crystal & space group & case & method & remark & mean atomic volume [Å³/atom] & observed \\
\hline
Nb$_7$Ru & Im-3m & +3% [001] uniaxial strain & GFN1-xTB (tight binding) & - & 18.2 & - \\
Ni$_8$AuInSn$_2$ & P3m1 & under 16 GPa pressure & r2SCAN & - & 12.4 & - \\
Cu$_4$Sn$_2$BiSb & F222 & - & r2SCAN & - & 20.1 & - \\
cesium sodium scandium chloride double perovskite & Fm-3m & - & PBEsol & - & 28.3 & - \\
AuCu$_3$Sn$_4$ & P-3m1 & +0.5% [11-20] uniaxial strain & r2SCAN & - & 19.7 & - \\
MgTi3Co4 & R-3m & - & EAM (force field) & - & 14.9 & - \\
WSTe & F-43m & - & mBEEF & - & 22.4 & - \\
BiInSb2Te6 & Imm2 & - & PET-OMat-S (machine-learned potential) & - & 33.2 & - \\
C18H10Cl2O2S2 & P21/c & - & LDA & - & 10.0 & volume 11.04 Å³/atom (130 K, diffraction) \\
Nb$_5$MnPt$_4$ & P4/mmm & - & r2SCAN & - & 15.9 & - \\
RbReO$_3$Cl & P2$_1$/m & - & r2SCAN & - & 21.1 & - \\
Ag$_2$Zn$_3$Ga$_3$ & R32 & - & HSE06 & - & 16.6 & - \\
In$_3$Al$_2$NSb$_4$ & C2 & - & PBEsol & - & 26.9 & - \\
ZrGeSi$_2$O$_8$ & P3 & - & rigid-ion Morse (force field) & - & 20.3 & - \\
Cu$_2$ZnPbS$_2$Se$_2$ & Fmm2 & - & PBEsol & - & 21.7 & - \\
magnesium orthovanadate & R-3m & - & HSE06 & - & 11.1 & - \\
C4Cl3CoO4Ge & R3 & - & HSE06+D3(BJ) & - & 19.5 & - \\
Zn₄CsP₂As & P4/mmm, no. 123 & - & LDA & - & 20.4 & - \\
BaCa$_5$O$_6$ & C2/m & - & SevenNet-l3i5 (machine-learned potential) & - & 15.5 & - \\
SrCuSb & P4/nmm & - & MS-B86bl & - & 25.9 & - \\
Cr$_6$InP & Pm-3 & - & r2SCAN & - & 12.3 & - \\
arsenic monoxide & Cmc2$_1$ & under 4.5 GPa pressure & r²SCAN+D3(BJ) & - & 13.4 & - \\
L10 NiFe & P4/mmm & - & MACE-MPA-0 (machine-learned potential) & not the ground state & 11.4 & volume 11.49 Å³/atom (diffraction) \\
MgSn$_4$N$_5$ & Immm & - & HSE06 & - & 13.1 & - \\
Ta$_3$Ag & Pm-3n & - & PET-MAD-S 1.6 (machine-learned potential) & - & 17.8 & - \\
MnP-type ZrTe & Pnma & at 3 GPa & r2SCAN & - & 24.0 & ZrTe (Pnma) at ambient pressure: volume 24.20 Å³/atom (293 K, diffraction) \\
SnI$_3$ & R-3 & - & rev-vdW-DF2 & - & 47.1 & - \\
BaMoS$_4$ & I4$_1$/a & +0.8% equibiaxial strain in (001) & PBEsol & - & 27.5 & - \\
Al$_2$SiO$_5$ & Pnnm & under 16 GPa pressure & r2SCAN & - & 9.8 & Al2SiO5 (Pnnm) at ambient pressure: volume 10.71 Å³/atom (295 K, diffraction) \\
C2H2N2S & Pnma & at 8 GPa & r²SCAN+D3(BJ) & - & 10.0 & - \\
Ca2Ir2Al & Immm & -1.5% uniaxial strain along [001] & PBEsol & - & 19.9 & - \\
SrCaZr$_2$O$_6$ & Pmn2$_1$ & - & SevenNet-0 (machine-learned potential) & - & 13.8 & - \\